crystal; space group; system; functional; remark; calculated Eg [eV]; experiment
Zn6SSe5; Cm; -; HSE06@PBE; -; 2.4; -
Al2GaP3; Imm2; -; HSE06@PBE; -; 2.3; -
TaZrN2; P-6m2; -; GGA-PBEsol; -; 0.0; -
GeSi2N4; Cc; -0.75% biaxial strain in the (001) plane; LDA; -; 3.5; -
ordered In0.5Ga0.5S; P-6m2; -2.25% uniaxial strain along [1-100], other dimensions held; HSE06@PBE; -; 2.0; -
GeSi2; P3m1; -; GGA-PBE; -; 0.6; -
RbK2Mn2F7; I4/mmm; +1.5% biaxial strain in the (001) plane, other dimensions held; PBE0; not the ground state; 4.9; -
Hg3CdS2Te2; P4/mmm; at 1.5 GPa; LDA; -; 0.0; -
ordered PbSn4Se2.5Te2.5; Cm; -2.4% biaxial strain in the (001) plane, other dimensions held; SCAN; -; 0.0; -
GeSb2Se2Te2; -; two-dimensional crystal, +1.5% biaxial strain in its plane; HSE06@PBE; doubtful: the step to a band edge, which was taken from another method's bands, may not hold here; 0.8; -
zirconium disulfide; -; two-dimensional crystal; r²SCAN; -; 1.6; -
cubic rubidium hexabromostannate; -; -; LDA; -; 1.0; -
ordered In0.25Ga0.25Al0.5N; Pm; +1% biaxial strain in the (001) plane; HSE06@PBE; -; 2.7; -
ordered In0.5Ga0.5P0.5As0.5; Pmm2; -; HSEsol; -; 0.8; -
ordered BaZr0.5Ti0.5O3; P4/mmm; -; GGA-PBE; -; 1.9; BaZr0.5Ti0.5O3 (alloy, Pm-3m): band gap = 3.3 eV (diffuse reflectance)
TiGe; R-3m; -; LDA; -; 0.0; -